First-principles data

- GaAs with 10^19.3 zinc dopant atoms per cubic centimetre, synthesized at 550 °C with the anion share set to 0.3: VASP (PBEsol with hybrid band edges) log₁₀ of the valence-band hole concentration in cm⁻³ 19.28, thermal ionisation energy of the acceptor 0.0223 eV, base-10 logarithm of the compensating charge per cubic centimeter 17.54, dopant supersaturation 0.122 eV
- γ-AlO2H [Cmc2_1, #36]: r²SCAN+rVV10 mass density 3.15 g/cm³, decomposition energy (negative if stable) 14 meV/atom, atomisation energy per atom 5.48 eV atom⁻¹ [experimental value: AlO2H (diaspore, Pnma): density = 3.38 g/cm³ (X-ray density from cell)]
- InLuSe2 [R-3m, #166]: r²SCAN+rVV10 E_f -1.44 eV atom⁻¹
- SnSe, doped with 10^19.6 cm⁻³ Na, grown at 300 °C with anion share 1: VASP (PBEsol) (remark: an upper limit) base-10 logarithm of the compensating charge per cubic centimeter 12
- PtBa2 [R-3m, #166]: r2SCAN meta-GGA E_f -0.73 eV atom⁻¹
- (2 0 3)-oriented ordered PdPtSe0.5S1.5 surface [P-4m2, #115]: r²SCAN+rVV10 E_surf 1.10 J/m²
- AcRuGa2 [Cmcm]: r2SCAN meta-GGA mass density 9.05 g/cm³, decomposition energy (negative if stable) 64 meV/atom, atomisation energy per atom 4.39 eV atom⁻¹, total DOS at the Fermi energy 0.42 per eV per atom
- Si: silicon with 2 Cu and 1 Si added, structure 20ad9c: our DFT code (PBEsol) energy referenced to the starting point -1.41 eV
- Cd3Zn3(BO3)4 [R3]: r2SCAN meta-GGA mass density 5.06 g/cm³, decomposition energy (negative if stable) 28 meV/atom, atomisation energy per atom 5.01 eV atom⁻¹
- InAg2Sc [Fm-3m, #225]: r²SCAN+rVV10 net magnetic moment μ 0.00 μB/atom
- Cr2HgO7 [C2, #5]: r²SCAN+rVV10 calculated band gap 2.01 eV
- GaHf2N3 [R-3m]: r2SCAN meta-GGA surface energy weighted by Wulff facet area fractions 0.62 J/m², area fraction of the dominant facet family in the Wulff shape 64 %, equilibrium crystal shape (ECS) flatness 4.3, equilibrium crystal shape (ECS) elongation 1, 5 nm particle formation energy -1.256 eV atom⁻¹
- ZnTe, doped with 10^18.3 cm⁻³ Cu, grown at 1000 °C with anion share 1: VASP (PBEsol with hybrid band edges) log₁₀ of the valence-band hole concentration in cm⁻³ 17.88, decimal logarithm of the solubility in atoms per cubic centimetre 20.00, dopant supersaturation -0.713 eV
- 1T-ZrTe2 [P-3m1, #164]: r²SCAN+rVV10 E_f -1.06 eV atom⁻¹ [experimental value: formation enthalpy = -1.016 eV/atom (powder, 298.15 K, fluorine combustion calorimetry)]
- CuNdSi [P6_3/mmc, #194]: r2SCAN meta-GGA (remark: 4f moments left out) net magnetic moment μ 0.00 μB/atom
- Sc3Te4Cl [C2/m, #12]: r²SCAN+rVV10 mass density 4.49 g/cm³, decomposition energy (negative if stable) 56 meV/atom, atomisation energy per atom 4.56 eV atom⁻¹